r²SCAN run on Ga₄Co₅La₂ (#69) finished: site moments (La) = -0.08 μB
r²SCAN+rVV10 run on CrPSe₃ (#62) finished: site moments (Cr) = 2.87 μB, site moments (P) = 0.04 μB; vs measured: CrPSe3 (C2/m): ordered moment = 3.2 μB (for Cr, 25 K, neutron powder diffraction)
r²SCAN+U run on CeBaNaCl₆ (#163) finished: site moments (Ce) = 0.99 μB
r²SCAN run on Na2Ce2CrS6 (C2/m) finished: site moments (Ce) = 0.59 μB, site moments (Cr) = 2.80 μB
r²SCAN+U run on AmNiEuSbO₆ (#216) finished: site moments (Eu) = 6.59 μB, site moments (Ni) = -1.70 μB, site moments (Am) = 6.11 μB, site moments (O) = -0.06 μB
r²SCAN run on Ga₂ZrSc₂ (#127) finished: site moments (Sc) = 0.22 μB, site moments (Zr) = 0.61 μB
r²SCAN+rVV10 run on Bi₂RuY₆ (#189) finished: site moments (Ru) = 0.17 μB
r²SCAN+rVV10 run on NpAuFrSe₃ (#63) finished: site moments (Au) = -0.05 μB, site moments (Np) = 3.11 μB
r²SCAN+U run on ZrAmCrEuO₆ (#216) finished: site moments (Eu) = 6.61 μB, site moments (Cr) = 2.32 μB, site moments (Am) = 6.14 μB
r²SCAN run on RhCr₃As₄ (#10) finished: site moments (Rh) = 0.16 μB
r²SCAN run on Zn₂RhSc₈ (#12) finished: site moments (Rh) = 0.05 μB
r²SCAN+U run on CuCo2Fe3(PO4)6 (R3) finished: site moments (Cu) = -1.06 μB
r²SCAN run on CoVTi (#63) finished: site moments (Ti) = -0.18 μB, site moments (V) = -0.06 μB, site moments (Co) = 1.33 μB
r²SCAN+rVV10 run on Hg3ReF6 (C2/m) finished: site moments (Re) = 0.91 μB
r²SCAN+U run on KPu(PO4)2 (C2/m) finished: site moments (Pu) = 2.83 μB
r²SCAN+rVV10 run on NpIn₃Br₇ (#8) finished: site moments (Np) = 3.06 μB
r²SCAN+U run on CaFe₂O₁₀P₂ (#70) finished: site moments (Fe) = 3.65 μB
r²SCAN+U run on IrCrFeO₆ (#163) finished: site moments (Fe) = 3.99 μB, site moments (Cr) = 2.21 μB, site moments (Ir) = -0.89 μB, site moments (O) = -0.10 μB
r²SCAN run on EuRb₂P₄O₁₂ (#82) finished: site moments (Eu) = 6.79 μB
r²SCAN+rVV10 run on ScYSbTe (#160) finished: site moments (Y) = 0.16 μB, site moments (Sc) = 0.08 μB
r²SCAN run on AuNa₂O₂ (#139) finished: site moments (Au) = 0.23 μB, site moments (O) = 0.33 μB
r²SCAN run on Co₂Ti₃Zr (#63) finished: site moments (Zr) = -0.11 μB, site moments (Co) = -0.05 μB
r²SCAN+rVV10 run on Np₂CeNa₂S₆ (#12) finished: site moments (Ce) = 0.64 μB, site moments (Np) = 3.44 μB
r²SCAN+U+rVV10 run on Pb3VCl8 (C222) finished: site moments (V) = 2.51 μB